Simulation summary

crystal & space group & method & remark & result & measured \\
\hline
tetragonal Co2IrTa & #123 & PBEsol & - & electronic density of states near the Fermi level (within about 0.2 eV) 0.802 states/eV per atom; average Fermi velocity 3.114 10⁵ m/s; polycrystalline shear modulus in the Voigt-Reuss-Hill approximation 166.6 GPa; VRH-averaged elastic modulus E 421.4 GPa; C11 459.8 GPa; C12 251.9 GPa & - \\
diamond-cubic Ge & - & PBE & - & electronic density of states near the Fermi level (within about 0.2 eV) 0.028 states/eV per atom; polycrystalline shear modulus in the Voigt-Reuss-Hill approximation 44.02 GPa; VRH-averaged elastic modulus E 106.1 GPa; C11 104.1 GPa; C12 37.87 GPa; C44 53.28 GPa & shear modulus 55.3 GPa, Young's modulus 133 GPa (single crystal, 298 K, whisker, along its axis), C11 124 GPa (diamond, 298 K, ultrasound), C12 48.2 GPa (diamond, 298 K), C44 67 GPa (diamond, single crystal) \\
cubic NNb & #225 & PBEsol & - & electronic density of states near the Fermi level (within about 0.2 eV) 0.423 states/eV per atom; average Fermi velocity 9.164 10⁵ m/s & - \\
tetragonal Al4NiRu & #139 & PBEsol & - & electronic density of states near the Fermi level (within about 0.2 eV) 0.467 states/eV per atom & - \\
tetragonal Pd2Si & #139 & r2SCAN & - & electronic density of states near the Fermi level (within about 0.2 eV) 0.406 states/eV per atom; average Fermi velocity 7.475 10⁵ m/s & - \\
hexagonal SiZr & #194 & LDA & doubtful: the k-mesh, or the interpolation on it, may be too coarse & electronic density of states near the Fermi level (within about 0.2 eV) 0.361 states/eV per atom; average Fermi velocity 4.030 10⁵ m/s & - \\
orthorhombic CSi3 & #42 & PBEsol & - & electronic density of states near the Fermi level (within about 0.2 eV) 0.261 states/eV per atom; average Fermi velocity 6.532 10⁵ m/s & - \\
orthorhombic ordered TaAs0.5P0.5 & #44 & LDA & - & electronic density of states near the Fermi level (within about 0.2 eV) 0.145 states/eV per atom & - \\